Calculated properties

With PBE, we obtain for the Co-Ru-Ni compound CoRu<sub>2</sub>Ni [P-6m2] a volume of 12.4 Å3/atom.
Calculations on CSn<sub>2</sub>N<sub>4</sub> [Pm] with PBE yield a volume of 13.1 Å3/atom.
Calculations on TaNbMo2P4 [Imm2] (+0.8% biaxial strain in the (100) plane) with PBE yield a volume of 15.4 Å3/atom.
In experiments on GeS (Pnma), the volume is 20.48 Å³/atom (diffraction). Calculations on rock-salt GeS [Fm-3m] with MS2 yield a volume of 19.4 Å3/atom.